When Y₃C₂ in C2/m, No. 12 is calculated with HSE06, the N(E) within ~0.4 eV of E_F is 0.248 states/eV per atom. We ran PBEsol on In4Al2N5P in P3m1 and found that its ΔE_f is -0.28 eV per atom. When Mo2O3 in R-3c is calculated with r2SCAN+SOC, the volume per atom is 10.5 Å³ per atom. When SbSe in P-3m1 is calculated with r2SCAN+D3(BJ), the volume per atom is 27.8 Å³ per atom. When Mg₂GeO₄ in Cmc2₁, No. 36 (at the lattice parameters of Mg₂SiO₄) is calculated with r²SCAN, the ⟨d_NN⟩ is 1.887 Å and the Ge-site bond length averaged over the 6 nearest neighbours is 1.885 Å. When BaSrSn in F-43m is calculated with PBEsol, the volume per atom is 44.6 Å³ per atom. When Ba4SiGeO8 in Pmn21 (at 8 GPa) is calculated with PBE0-1/3, the volume per atom is 15.0 Å³ per atom. When ordered PbS₀.₅Se₀.₅Te in C2, No. 5 is calculated with PBEsol, the density ρ is 6.741 g/cm^3, the ⟨d_NN⟩ is 2.706 Å, the cell parameter along the b axis is 5.721 Å, the unit cell dimension c is 5.760 Å, the ∠(a, c) of the conventional cell is 114.4 deg and the Pb-site bond length averaged over the 4 nearest neighbours is 3.055 Å. We ran PET-OMat-S (machine-learned potential) on HfCuSi₂ in P4/nmm, No. 129 (under biaxial strain of +2.4% in the (001) plane) and found that its minimum optical phonon frequency ω_min at the Γ point (imaginary modes negative) is 94.15 cm⁻¹. We ran PET-OMAD-S (machine-learned potential) on ordered Mg₀.₂₅Cd₀.₅Hg₀.₂₅S₀.₅Se₀.₅ in Pm, No. 6 and found that its Hill-averaged shear modulus G_H is 14.67 GPa, its Young's modulus E in the Hill approximation is 40.32 GPa, its maximum zone-centre phonon frequency ω_max of the modelled cell is 335.1 cm⁻¹, its ΔE_mix vs. Pmm2 Cd₃HgS₂Se₂ and Pmm2 Mg₃HgS₂Se₂ is 0.493 meV per atom, its ν_VRH is 0.374 and its longitudinal sound speed in the polycrystalline material is 3.686 km s⁻¹. We ran rVV10 on ordered In₀.₅Ga₀.₅Te₀.₂₅Se₀.₅S₀.₂₅ in Cm, No. 8 and found that its B_0 is 27 GPa. We ran LDA on Ta₂WSiC₄ in P3m1, No. 156 and found that its volume per atom is 12.5 Å³ per atom. When ordered Mg₀.₅Zn₀.₅PtO₃ in R3, No. 146 is calculated with B3PW91, the volume per atom is 10.6 Å³ per atom. When wolframite-type ScTaO₄ (ε_[100] = +1%, uniaxial) is calculated with revPBE0+SOC, the calculated minimum direct energy gap is 6.615 eV. We ran PBEsol on Ca₃CuAl₃Si₂ in P-62m, No. 189 and found that its volume per atom is 19.4 Å³ per atom. We ran PBEsol on Nb₂TaMo₃ in P2/m, No. 10 and found that its ΔE_f is -0.09 eV per atom. We ran rev-vdW-DF2 on Ti₃Se₃S₂Te in P1, No. 1 (remark: doubtful: it includes the strain energy of another functional's geometry) and found that its ΔE_f is -1.17 eV per atom. When ScCuSn in P6₃mc, No. 186 is calculated with LAK, the N(E) within ~0.2 eV of E_F is 0.165 states/eV per atom. We ran PBEsol on Y4PSb3 in Cmmm and found that its Debye temperature Θ_D from the average sound velocity is 294.2 K. We ran PET-MAD-S 1.6 (machine-learned potential) on zinc-blende InSb in F-43m and found that its volume per atom is 35.0 Å³ per atom. In experiments on InSb (F-43m), the volume is 34.12 Å³/atom (diffraction). We ran PBEsol on ordered Mg₀.₅Zn₀.₅S₀.₅Se₀.₅ in R3m, No. 160 and found that its calculated E_gap is 1.87 eV. We ran PET-OMat-S (machine-learned potential) on Sc₂CH₂ in P-3m1, No. 164 (under biaxial strain of -0.5% in the (0001) plane) and found that its minimum optical phonon frequency ω_min at the Γ point (imaginary modes negative) is 203.1 cm⁻¹. We ran CHGNet 0.3.0 (machine-learned potential) on Ba3Mn2O5 in Immm (remark: not the ground state; doubtful: it relaxed to a cell whose proportions differ from the given one's by over 8%) and found that its minimum optical phonon frequency ω_min at the Γ point (imaginary modes negative) is -68.58 cm⁻¹. When Pd₄Ge in P2/m, No. 10 is calculated with MACE-MPA-0 (machine-learned potential), the volume per atom is 16.3 Å³ per atom. We ran r2SCAN+D3(BJ) on AlSe in Fm-3m and found that its N(E) within ~0.2 eV of E_F is 0.427 states/eV per atom, its Fermi-surface average of v_F is 8.770 10⁵ m/s and its energy relative to the R3m phase is 370.8 meV per atom. When KClF₂ in P6₃/mmc, No. 194 is calculated with r²SCAN (remark: doubtful), the directionally averaged hole effective mass (harmonic mean) is 3.315 m_e. We ran HSE06 on ordered Ga₀.₂Al₀.₈N in Immm, No. 71 (under an applied pressure of 3 GPa) and found that its calculated minimum direct energy gap is 4.941 eV. We ran HISS on Ti₄IrPt in P4/mmm, No. 123 and found that its volume per atom is 15.3 Å³ per atom. When IrAgCu₂ in P4/mmm, No. 123 (under an applied pressure of 10 GPa) is calculated with HISS, the minimum optical phonon frequency ω_min at the Γ point (imaginary modes negative) is 97.10 cm⁻¹. We ran PBEsol+DMFT on Cr3Pd2 in Fmmm and found that its calculated E_gap is 0.00 eV. We ran r2SCAN+SOC on HfCuZn in Immm, No. 71 (remark: doubtful: it includes the strain energy of another functional's geometry) and found that its ΔE_f is -0.18 eV per atom. When Nb₂O₅ in C2/m, No. 12 (uniaxial ε_[001] = +3%, ε_⊥ = 0) is calculated with r²SCAN, the low-frequency dielectric constant is 35.4. Experiment gives unstrained Nb2O5 (amorphous) a static permittivity of 40.